DFT results

- tetragonal zinc gallium telluride in P-42m, tetragonal: HSE06 calculated minimum direct band gap 1.419 eV; vs experimental value: ZnGa2Te4 (defect chalcopyrite, I-4): band gap = 1.35 eV (298 K, structure assignment uncertain)
- KMg4PAs2 in P4/mmm: r2SCAN hole eff. mass (directional harmonic avg.) 0.649 m0
- Ta9Sn2Pb in C2/m, -3.6% biaxial strain in the (100) plane, other dimensions held: vdW-DF-cx average DOS within approximately ±0.4 eV of the Fermi level 0.633 states/eV per atom
- AgBiOSe in P4/nmm, +3% biaxial strain in the (110) plane, other dimensions held: LDA lowest optical-branch frequency at the BZ center (negative for an imaginary mode) -37.37 cm⁻¹
- cubic VIr3 in Pm-3m, cubic, under an applied pressure of 3 GPa: CHGNet 0.3.0 (machine-learned potential) mean atomic volume 14.0 A^3/atom; vs experimental value: VIr3 (Pm-3m) at ambient pressure: volume = 13.85 Å³/atom (diffraction)
- In2Ga4AsP3Bi2 in C2: optB86b-vdW (remark: doubtful: it includes the strain energy of another functional's geometry) formation enthalpy -0.10 eV per atom
- rhombohedral RbYS2 in R-3m, rhombohedral, under an applied pressure of 1 GPa: PBEsol (remark: without LO-TO splitting) maximum zone-center phonon frequency (no LO-TO splitting) 274 cm⁻¹
- rhombohedral ordered Sn0.25Si0.75 in R-3m, rhombohedral: r2SCAN mean atomic volume 23.5 A^3/atom
- AgI3 in R-3m: GFN1-xTB (tight binding) calculated energy gap 0.92 eV
- rhombohedral InGa4P3As2 in R3m, rhombohedral, ε = +1.5% along [11-20], all other strain components zero: SevenNet-0+D3(BJ) (machine-learned potential) (remark: without LO-TO splitting) maximum zone-center phonon frequency (no LO-TO splitting) 351 cm⁻¹
- orthorhombic NaMgVO4 in Cmcm, orthorhombic: LDA+U hole eff. mass (directional harmonic avg.) 2.574 m0
- cubic ordered MgTe0.25Se0.75 in Pm-3m, cubic, (111) plane strained biaxially by -2%: PBEsol+D3(BJ)-ATM calculated energy gap 1.15 eV
- cubic Hf2NiIr in Fm-3m, cubic: WC mean atomic volume 16.5 A^3/atom
- rhombohedral LiCa2AgBr6 in R3, rhombohedral: PBEsol+D3 (remark: without LO-TO splitting) maximum zone-center phonon frequency (no LO-TO splitting) 289 cm⁻¹
- monoclinic PbCd2ZnSe4 in Pm, monoclinic, (001) plane strained biaxially by +2.4%: HSE06 mean atomic volume 29.9 A^3/atom
- antifluorite potassium sulphide: PBEsol ν_VRH 0.290, polycrystalline longitudinal elastic wave velocity v_l 4.278 km s⁻¹, polycrystalline transverse sound velocity 2.328 km s⁻¹, Θ_D (elastic) 242.1 K